Simulation summary

Crystal  Space group  experimental value  Method  K0 [GPa]
YSc2Fe9  R-3m  -  r2SCAN  116
Y2Ta2C3  C2/m  -  r2SCAN  155
BaRhBiSb  Cmcm  -  r2SCAN+rVV10  66
LaIrCu4  Cmmm  -  r2SCAN  137
LuO(NO3)  Aem2  -  r2SCAN+rVV10  48
La2Pt6Sb  C2/m  -  r2SCAN  149
CaSn2As2  R-3m  -  r2SCAN+rVV10  50
MnWMoO6  Pc  -  r2SCAN+U  186
PdRuF6  R-3  -  r2SCAN  37
YMnGaO5  Pbam  -  r2SCAN+U  189
Mg2Hf2Rh3  R-3m  -  r2SCAN  115
MnNiSb2  P-3m1  -  r2SCAN  78
BaV2O6  P-31m  BaV2O6 (C222): bulk modulus = 50 GPa (powder X-ray diffraction in a diamond anvil cell below 4 GPa)  r2SCAN  99
Y4MgRuCu2  R-3m  -  r2SCAN  70
Mn3NiPd4  Fmmm  -  r2SCAN  149
C3H7O8Yb  P-1  -  r2SCAN+rVV10  29
BiInTeS2  P21/m  -  r2SCAN+rVV10  31
NaSm3GeS7  P63  -  r2SCAN  68
PdSe  P4_2/mmc  -  r2SCAN  90
ordered Cu3Ge0.25Si0.75  P4/mmm  -  r2SCAN  158
BaPd2InSi  P4/nmm  -  r2SCAN  81
Sc3Ga2Al4  C2/m  -  r2SCAN  90
Pd7Ge  Fm-3m  -  r2SCAN  183
Ti4CN  P2_1/c  -  r2SCAN  205
Ca3AlAs3  Pnma  -  r2SCAN  50
C4H12F2Ga2N2O8P2  P-1  -  r2SCAN+rVV10  46
Fe2C2N3H3F5  C2/c  -  r2SCAN  60
AgBiO2  C2/m  -  r2SCAN  47
LaZrTa3O11  C2  -  r2SCAN  173
CaCu2Al3  P6/mmm  -  r2SCAN  89
Zr2Ti3Ru  R-3m  -  r2SCAN  134
BaMgIn  Pnma  -  r2SCAN  27